Simulation summary

1. Ba2BiInSe5 [Cmc21, orthorhombic], lattice parameters and atomic positions from r2SCAN+rVV10: r²SCAN0 computed least direct gap 2.98 eV
2. rock salt NaF, geometry optimized with r2SCAN: hybrid DFT (HSE06) computed least direct gap 8.64 eV; vs measured: band gap 11.6 eV (NaCl structure)
3. Be4Si2O7(OH)2 [Cmc21]: r²SCANh computed least direct gap 7.76 eV
4. BaHo2ZnO5 [Pnma]: B3LYP (remark: 4f levels left out) computed least direct gap 5.08 eV
5. CsYTe3O8 [R-3], on the r2SCAN structure: TASK computed least direct gap 4.55 eV
6. rock salt SrTe [Fm-3m, cubic]: r²SCANh computed least direct gap 3.43 eV; vs measured: smallest direct gap 3.6 eV (optical spectroscopy)
7. BiMn2O5 [Pbam]: optB88-vdW computed least direct gap 0.81 eV; vs measured: band gap 1.2 eV (approximate value)
8. RbPb2Br5 [I4/mcm, tetragonal]: RPBE computed least direct gap 3.14 eV; vs measured: optical gap 3.47 eV (polarized optical absorption edge)
9. CsDyCdSe3 [Cmcm, orthorhombic]: LAK (remark: 4f levels left out) computed least direct gap 2.88 eV; vs measured: band gap 2.57 eV (single crystal, (010) face)
10. Pb2MnO4 [P-421c, tetragonal], geometry optimized at the r²SCAN+U level: r²SCANh computed least direct gap 2.61 eV
11. orthorhombic CsPbBr3: hybrid DFT (HSE06) computed least direct gap 2.75 eV
12. PbO [P4/nmm]: r²SCAN+D3 computed least direct gap 2.71 eV; vs measured: smallest direct gap 2.84 eV (300 K, optical absorption)